Simulation summary

- Pt2TiHg in #225: PBE (remark: without LO-TO splitting) highest optical phonon frequency at Γ 149 cm^-1
- trigonal Te in #152, (0001) biaxial strain, ε∥ = +3%, ε⊥ = 0: PET-OMat-S+D3(BJ) (machine-learned potential) (remark: without LO-TO splitting) highest optical phonon frequency at Γ 133 cm^-1 [measured: unstrained Te (P3221): highest zone-centre phonon 141 cm⁻¹ (Raman at room temperature)]
- PbSi4C7 in P-6: GFN1-xTB (tight binding) (remark: without LO-TO splitting) highest optical phonon frequency at Γ 1089 cm^-1
- Sn3Th in #221, lattice fixed to that of ThRh3: SevenNet-0 (machine-learned potential) (remark: without LO-TO splitting) highest optical phonon frequency at Γ 267 cm^-1
- CuO in #131: AM05 (remark: without LO-TO splitting) highest optical phonon frequency at Γ 548 cm^-1 [measured: CuO (monoclinic tenorite, C2/c): highest zone-centre phonon 633.5 cm⁻¹ (powder, in situ Raman)]
- AlGaIn2O6 in #187, (0001) biaxial strain, ε∥ = +2%, ε⊥ = 0: MACE-MPA-0 (machine-learned potential) (remark: without LO-TO splitting) highest optical phonon frequency at Γ 664 cm^-1
- CsCl-type ZnY, (111) biaxial strain, ε∥ = +2%, ε⊥ = 0: PBEsol (remark: without LO-TO splitting) highest optical phonon frequency at Γ 146 cm^-1
- Cd2MgPAs in #156, uniaxial [11-20] strain of +3.6%, laterally clamped: PBEsol (remark: without LO-TO splitting) highest optical phonon frequency at Γ 211 cm^-1
- w-BN in P63mc: PBEsol (remark: without LO-TO splitting) highest optical phonon frequency at Γ 1116 cm^-1 [measured: BN (hexagonal, AA' stacking, P63/mmc): highest zone-centre phonon 1367 cm⁻¹ (infrared spectroscopy)]
- Sr2SbTaO6 in #123: SevenNet-0 (machine-learned potential) (remark: without LO-TO splitting) highest optical phonon frequency at Γ 613 cm^-1
- zinc-blende ZnTe, (001) biaxial strain, ε∥ = +2.25%, ε⊥ = 0: PBEsol (remark: without LO-TO splitting) highest optical phonon frequency at Γ 167 cm^-1 [measured: unstrained ZnTe (zinc blende, F-43m): highest zone-centre phonon 177 cm⁻¹ (single crystal, 300 K, off-resonance Raman)]
- 1T-TiSe2: rev-vdW-DF2 (remark: without LO-TO splitting) highest optical phonon frequency at Γ 299 cm^-1
- TeSe3 in P4/mmm, +1.6% uniaxial strain along [001]: PBEsol (remark: without LO-TO splitting) highest optical phonon frequency at Γ 171 cm^-1
- CdZnTe2 in R3m, -1.5% biaxial strain in the (0001) plane: bond-order (force field) (remark: without LO-TO splitting) highest optical phonon frequency at Γ 231 cm^-1
- Sn3Cd3SSe5 in #156: PBE (remark: without LO-TO splitting) highest optical phonon frequency at Γ 209 cm^-1
- Pd4InGe in P-6m2: PET-MAD-S 1.6 (machine-learned potential) (remark: without LO-TO splitting) highest optical phonon frequency at Γ 231 cm^-1